hybrid DFT (HSE06) run on monoclinic Pb3TiO5 (space group No. 4), Ag substituting for Pb (site 2 of 3), 8.33% Ag finished: calculated largest gap near EF = 2.077 eV, calculated energy separation between the highest filled and lowest empty states = 1.497 eV, net magnetic moment of the simulation cell (spin only) = 1 μB, maximum spin magnetic moment on a single atom = 0.481 μB
rev-vdW-DF2 run on Ag3P11 (space group Cm), Pb substituting for P (site 5 of 7), 1 in 22 finished: calculated largest gap near EF = 0.635 eV, calculated energy separation between the highest filled and lowest empty states = 0.000 eV
r2SCAN+D4 run on BaAlBO3F2 (space group P63/m), neutral Al-on-Ba antisite, 48-atom cell finished: calculated largest gap near EF = 2.752 eV, calculated energy separation between the highest filled and lowest empty states = 2.237 eV [measured: undoped BaAlBO3F2 (P-62c): optical gap 7.52 eV (UV absorption edge)]
TASK run on tetragonal Ga5PSb4 (space group No. 82), Sn substituting for Ga (next to 4 Sb), 1 in 20 finished: calculated largest gap near EF = 0.899 eV, calculated energy separation between the highest filled and lowest empty states = 0.000 eV
TASK run on K2NiF4-type distrontium titanate, Lu substituting for Sr, 1 in 10 finished: calculated largest gap near EF = 3.211 eV, calculated energy separation between the highest filled and lowest empty states = 0.000 eV [measured: undoped Sr2TiO4 (I4/mmm): band gap 3.52 eV (powder, 295 K, diffuse reflectance)]
revPBE0+SOC run on monoclinic Ta7NbN8 (space group No. 5), P substituting for N (site 4 of 4), 1 in 24 (remark: doubtful) finished: calculated largest gap near EF = 0.361 eV, calculated energy separation between the highest filled and lowest empty states = 0.361 eV
DFT (PBEsol) run on orthorhombic lanthanum orthotantalate, Co substituting for Ta, 1 in 4 (remark: doubtful) finished: calculated largest gap near EF = 0.952 eV
DFT (r2SCAN) run on HfWO5 (space group C2/m), neutral Xe interstitial, 28-atom cell finished: calculated largest gap near EF = 1.866 eV, calculated energy separation between the highest filled and lowest empty states = 1.866 eV
hybrid DFT (HSE06) run on monoclinic In6GaP5As2 (space group No. 8), Te substituting for As (site 1 of 2), 1 in 6 finished: calculated largest gap near EF = 0.815 eV, calculated energy separation between the highest filled and lowest empty states = 0.000 eV
HSEsol run on rhombohedral InGa5Al2As8 (space group No. 160), neutral In-on-Ga antisite (site 3 of 5), 48-atom cell finished: calculated largest gap near EF = 0.957 eV, calculated energy separation between the highest filled and lowest empty states = 0.957 eV
PBEsol0 run on monoclinic MgCo2V2O8 (space group No. 12), Ge substituting for vanadium, 1 in 4 finished: calculated largest gap near EF = 1.391 eV, calculated energy separation between the highest filled and lowest empty states = 0.000 eV, net magnetic moment of the simulation cell (spin only) = 13 μB, maximum spin magnetic moment on a single atom = 2.890 μB
DD-PBE0 run on rhombohedral HfSeH2 (space group No. 160) finished: calculated largest gap near EF = 0.921 eV, calculated energy separation between the highest filled and lowest empty states = 0.921 eV
DFT (r2SCAN) run on monoclinic YCuTe2 (space group No. 10), Sb substituting for Te (next to 2 Cu), 1 in 16 finished: calculated largest gap near EF = 0.303 eV, calculated energy separation between the highest filled and lowest empty states = 0.000 eV [measured: undoped YCuTe2 (low-temperature trigonal, P-3m1): band gap 0.6 eV (ceramic)]
DFT-LDA run on wolframite-type InVO4 (space group P2/c), W substituting for V, 1 in 4 finished: calculated largest gap near EF = 1.952 eV, calculated energy separation between the highest filled and lowest empty states = 0.000 eV
DD-r2SCANH run on rhombohedral Ti2Ni2GeSi (space group No. 160) finished: calculated largest gap near EF = 0.962 eV, calculated energy separation between the highest filled and lowest empty states = 0.962 eV
hybrid DFT (HSE06) run on K2Zn3O4 (space group C2/c), N substituting for O (site 1 of 2), 1 in 16 (remark: doubtful) finished: calculated largest gap near EF = 1.961 eV